First-principles data

compound & space group & case & functional & result & observed \\
\hline
FeIn3O6 & P-6m2 & - & r2SCAN+U & net moment 0.00 μB per atom & - \\
NiMnI$_{4}$ & Imma & - & r2SCAN+U & volume 33.1 Å³ per atom & - \\
NaBiCu$_{2}$O$_{4}$ & Cmcm & - & r2SCAN meta-GGA & density 6.74 g/cm³; energy above competing phases 52 meV/atom; cohesive energy 3.88 eV/atom & - \\
BeB$_{6}$As$_{3}$ & R$\bar{3}$ & - & r2SCAN meta-GGA & density 4.05 g/cm³; energy above competing phases 176 meV/atom; cohesive energy 5.00 eV/atom & - \\
cubic calcium hexafluorozirconate & - & compare: mixture & RPBE against the same mixture & energy in RPBE above the mixture of its competing phases -126 meV per atom & - \\
TiRh3 & P63/mmc & - & GGA-PBE & density 10.36 g/cm³; cohesive energy 6.22 eV/atom; states at Fermi level 0.85 per eV per atom & TiRh3 (Pm-3m): density 10.51 g/cm³ \\
BaZnSn$_{2}$Se$_{6}$ & P1 & - & HSEsol & theoretical least direct gap 2.14 eV; density 5.33 g/cm³; energy above competing phases 37 meV/atom & - \\
U$_{3}$VSb$_{5}$ & P6$_{3}$/mcm & - & GGA-PBE & energy of formation -0.27 eV per atom & - \\
BaCu$_{4}$Ge$_{4}$ & I4/m & spin polarization neglected & r2SCAN meta-GGA & density 6.94 g/cm³; cohesive energy 3.79 eV/atom; states at Fermi level 0.292 per eV per atom & - \\
Pt$_{2}$Al & Fm$\bar{3}$m & - & GGA-PBE & energy of formation -0.80 eV per atom & Pt2Al (Pmma): formation enthalpy -264 kJ/mol (quoted from the de Boer 1988 and Pretorius 1991 compilations) \\
Ag$_{2}$Fe$_{4}$Se$_{2}$S$_{5}$ & C2 & - & r2SCAN meta-GGA & energy of formation -0.42 eV per atom & - \\
K$_{2}$Fe(CO$_{3}$)$_{2}$ & C2/m & - & PBEsol+U+V & d share of the valence-band top by PBEsol+U+V 0.0 %; mean U by linear response 7.92 eV; mean V to the ligands by linear response 1.37 eV & - \\
Rb$_{2}$Pb$_{2}$O$_{3}$ & R$\bar{3}$m & - & r2SCAN+rVV10 & net moment 0.00 μB per atom & - \\
CsSnBi & Imm2 & - & r2SCAN+rVV10 & volume 49.7 Å³ per atom & - \\
LiAlGe & F$\bar{4}$3m & - & r2SCAN meta-GGA & theoretical band gap 0.30 eV & - \\
CsSbO$_{3}$ & R$\bar{3}$ & - & r2SCAN meta-GGA & density 5.03 g/cm³; energy above competing phases -9 meV/atom; cohesive energy 4.06 eV/atom & - \\